DFT results

wurtzite cadmium oxide in P6<sub>3</sub>mc by hybrid DFT (HSE06) -> atomic volume 16 Å³ per atom [expt.: CdO (Fm-3m): volume 12.95 Å³/atom (diffraction)]
Ba<sub>3</sub>V<sub>4</sub>O<sub>13</sub> in C2/c by hybrid DFT (HSE06) -> calculated direct band gap 4.74 eV, ρ 3.99 g/cc, decomposition energy ΔE<sub>d</sub> (compound minus competing phases) -5 meV per atom
Cd<sub>2</sub>ZnTe<sub>3</sub> in Cc by r2SCAN+rVV10 -> r2SCAN phonon thermal conductivity in the a direction at 300 K from Boltzmann transport theory 4.29 W m⁻¹ K⁻¹, lattice thermal cond. κ<sub>latt</sub> ∥ b (T = 300 K, r2SCAN, Boltzmann eq.) 3.78 W m⁻¹ K⁻¹, lattice thermal conductivity along [001] at 300 K obtained by solving the BTE with r2SCAN force constants 3.82 W m⁻¹ K⁻¹, phonon MFP at 50% of cumulative κ<sub>L</sub> at 300 K from the Boltzmann transport equation with r2SCAN 147.9 nm, r2SCAN-BTE orientationally averaged lattice thermal conductivity at 300 K in the isotopically pure limit 4.00 W m⁻¹ K⁻¹, four-phonon scattering fraction for heat-carrying modes at 300 K from the Boltzmann transport equation with r2SCAN 23.2 %
BaFe(SO<sub>4</sub>)<sub>2</sub> in P-1 by r2SCAN+U (remark: the magnetic order is undecided) -> maximum atomic magnetic moment μ<sub>max</sub> 3.49 Bohr magnetons, μ<sub>0M</sub> 0.00 T, energy change from FM to the most stable non-FM ordering 0.0 meV per magnetic atom
cubic cadmium peroxide in Pa-3 by DFT (r2SCAN) -> formation energy -0.7 eV atom⁻¹
BiGaO<sub>3</sub> in Pcca by phonons at Γ and the response to a field (r2SCAN) -> effective polar phonon frequency in energy units 47 meV
ZnIn<sub>5</sub> in I4/mcm by DFT (r2SCAN) -> formation energy 0.0 eV atom⁻¹
Y<sub>2</sub>MgAg<sub>3</sub> in P-3m1 by phonons alone in PBEsol, at 300 K -> electronic mean free path ℓ at T = 300 K 2.8 nm
Ga<sub>2</sub>Si<sub>3</sub>O<sub>8</sub> in P-1, no spin by DFT (r2SCAN) -> calculated direct band gap 4.41 eV
Sc<sub>6</sub>GeSe<sub>5</sub> in C2/m by isotropic Eliashberg theory in r2SCAN -> superconducting T<sub>c</sub> within the isotropic approximation to Eliashberg theory 0.2 K
CaCuAl<sub>4</sub> (1 3 0) in Cmcm by r2SCAN+rVV10 -> surface energy 1.3 J m⁻²
Hg<sub>3</sub>TeS<sub>2</sub> in Cc by r2SCAN+rVV10 -> bulk modulus B 54 GPa
MnAu<sub>5</sub> (0 1 0) in Pmmn by DFT (r2SCAN) -> electron work function 4.9 eV
Zr<sub>2</sub>Al<sub>3</sub> in Fdd2 by DFT (r2SCAN) -> ρ 4.70 g/cc, decomposition energy ΔE<sub>d</sub> (compound minus competing phases) 8 meV per atom, cohesive energy 5.00 eV atom⁻¹, D(E<sub>F</sub>) 0.49 per eV per atom [expt.: density 4.7 g/cm³ (X-ray density)]
Ba<sub>3</sub>Pd<sub>2</sub>Au<sub>3</sub> in P-62m by r2SCAN, from the optical spectrum -> Drude plasma energy ħω_p 2.94 eV
SrAl2S4 in Fddd by r2SCANh -> formation energy -1.7 eV atom⁻¹